## BaAg₂S₂ [P3̄m1]
PBE results
computed smallest direct gap: 0.784 eV

## sodium lanthanum titanate (NaLaTi₂O₆) [P4/mmm]
r2SCANh results
computed smallest direct gap: 3.414 eV

## hexagonal gallium(III) nitride
r2SCANh results
computed smallest direct gap: 3.073 eV
experiment: band gap 3.5 eV (hexagonal, 0 K)

## SiO2 [Ama2], +2% biaxial strain in the (100) plane
HSE06@PBE results
computed smallest direct gap: 7.380 eV
experiment: unstrained SiO2 (P42/mnm): optical gap 8.75 eV (single crystal, 290 K, optical absorption threshold)

## magnesium germanium nitride (MgGeN₂) [P3m1]
HSEsol results
computed smallest direct gap: 1.226 eV
experiment: MgGeN2 (Pna21): band gap 4.28 eV (film, optical transmittance)

## ScGaAl₂N₄ [Pm]
GW (G0W0@PBE) results
computed smallest direct gap: 4.416 eV

## WMoSe₂Te₂ [P6̄m2], (0001) plane strained biaxially by +0.75%
B3PW91 results
remark: doubtful: the step to a band edge, which was taken from another method's bands, may not hold here
computed smallest direct gap: 1.061 eV

## TiPtSi [F4̄3m], (001) plane strained biaxially by -0.8%
GW (G0W0@PBEsol) results
computed smallest direct gap: 2.282 eV

## In₂AlN₃ [P3̄m1]
HSE06+D3(BJ) results
computed smallest direct gap: 2.324 eV

## Sn2Ge2SeTe3 [Cm], +1.6% uniaxial strain along [001]
HSE06@PBE results
computed smallest direct gap: 0.667 eV

## wurtzite AlSb [P63mc]
GW (G0W0@PBE) results
computed smallest direct gap: 1.561 eV
experiment: AlSb (phase not stated): smallest direct gap 2.2 eV (77 K)

## SnGeSi₂O₈ [P2/m], (001) plane strained biaxially by +1.2%
HSE06@PBE results
computed smallest direct gap: 3.842 eV

## Na₂ScTe₂F [Cmmm]
PW91 results
computed smallest direct gap: 0.647 eV

## Mo4Se5S3 [Cm], -0.5% uniaxial strain along [010]
LAK results
computed smallest direct gap: 1.626 eV

## willemite-II Si3N4 [I-43d], +2.4% biaxial strain in the (111) plane, other dimensions held
PBE0@PBE results
computed smallest direct gap: 6.018 eV
experiment: unstrained Si3N4 (Fd-3m): band gap 5.05 eV

## zinc-blende SiGe [F-43m]
PBEsol0 results
computed smallest direct gap: 2.970 eV

## YInN₂ [C2/m], -1% strain applied along the [100] axis
PBE results
computed smallest direct gap: 0.663 eV

## Al2PAs [P3m1], +2% biaxial strain in the (0001) plane, other dimensions held
HSE06@PBE results
computed smallest direct gap: 2.829 eV

## CsInHf2O6 [P4/mmm], at 6 GPa
HSE06@PBE results
computed smallest direct gap: 1.821 eV

## Al₂GaP₂As [P3m1], under biaxial strain of +3% in the (101̄0) plane, other dimensions fixed
PBE0@PBE results
computed smallest direct gap: 2.469 eV

## Ru2GeSi [P21]
mBJ results
computed smallest direct gap: 0.339 eV
experiment: RuSi0.5Ge0.5 (alloy, P213): band gap 0.2 eV (electrical transport)

## TiSiC2 [P3m1], +0.8% biaxial strain in the (11-20) plane
LDA results
remark: doubtful: the k-points may have missed a band edge, or a crossing of bands
computed smallest direct gap: 1.011 eV

## ZrO2 [P42/nmc], +1% biaxial strain in the (110) plane
r2SCAN results
computed smallest direct gap: 4.711 eV
experiment: ZrO2 (tetragonal, P42/nmc): smallest direct gap 5.87 eV (film, nanostructure, 5 nm layers in Al2O3 nanolaminate, Al2O3 absorption subtracted, optical transmission and reflection)

## BeIBr [Ima2], (001) plane strained biaxially by -3.6%
HSE06@PBE results
computed smallest direct gap: 5.316 eV

## Si₂GeO₆ [C2]
WC results
computed smallest direct gap: 4.703 eV

## In2Al2BAs5 [Cm], -3% biaxial strain in the (001) plane, other dimensions held
PBEsol results
computed smallest direct gap: 0.357 eV

## tungsten sulfide selenide (WSeS), two-dimensional (2D) nanosheet, uniaxial ε = +0.75% along the shortest lattice translation
HSE06@PBE results
computed smallest direct gap: 2.132 eV

## rock-salt indium(III) nitride, same cell size and shape as HfN
LAK results
computed smallest direct gap: 2.387 eV
experiment: unstrained InN (wurtzite, P63mc): band gap 0.69 eV (298 K)

## GaIn₃O₆ [R3]
LDA results
computed smallest direct gap: 1.639 eV

## Ca₄PSbO [I4mm], (001) plane strained biaxially by +0.8%
HSE06@PBE results
computed smallest direct gap: 2.215 eV

## rhombohedral indium(II) selenide, +1.6% strain applied along the [112̄0] axis
optB86b-vdW results
remark: doubtful: the gap is so narrow that the bands may be crossed or inverted
computed smallest direct gap: 0.120 eV
experiment: unstrained InSe (rhombohedral, R3m): smallest direct gap 1.35 eV

## NaAlSiO₄ [P6₃]
HSE06@PBE results
computed smallest direct gap: 5.796 eV